First-principles data

CdI2-type zirconium diselenide
functional: rev-vdW-DF2
V/N: 25.1 A^3/atom

matlockite (PbFCl) in P4/nmm, -1.5% biaxial strain in the (001) plane
functional: CHGNet 0.3.0 (machine-learned potential)
lowest zone-center optical phonon frequency (negative if imaginary): 46.21 cm-1

chalcopyrite silver indium selenide, +1% (001) biaxial strain
functional: PBEsol
V/N: 27.4 A^3/atom
measured: unstrained AgInSe2 (I-42d): volume = 27.27 Å³/atom (diffraction)

Ge$_{4}$SSe$_{2}$Te in #6, +3% uniaxial strain parallel to [001]
functional: rev-vdW-DF2
remark: doubtful
orientationally averaged effective hole mass (harmonic average): 0.504 mₑ

In2AlTe2S2 in P3m1, at 4.5 GPa
functional: PBE+D3(BJ)
lattice parameter a: 4.087 Å
volumetric mass density: 5.415 g cm⁻³
mean NN distance: 2.568 Å
smallest first-neighbour distance of tellurium: 2.687 Å
longest center-to-vertex distance in the Te coordination polyhedron: 2.941 Å
ΔV/V$_{0}$: -7.459 %

cadmium sulphide in #194
functional: PBEsol
lattice parameter a: 3.814 Å
lattice parameter c: 6.374 Å
volumetric mass density: 5.974 g cm⁻³
mean NN distance: 2.718 Å
smallest first-neighbour distance of sulfur: 2.718 Å
longest center-to-vertex distance in the S coordination polyhedron: 2.718 Å
measured: CdS (wurtzite, zincblende): density = 4.82 g/cm³ (300 K)

PbAg$_{2}$PBr in #65
functional: LDA
density of electronic states g(E) within roughly 0.2 eV on either side of the Fermi level: 0.344 states/eV per atom

In$_{2}$TeS in #10
functional: LDA
remark: doubtful: it includes the strain energy of another functional's geometry
ΔE relative to the Pmn21 configuration: -0.272 meV atom⁻¹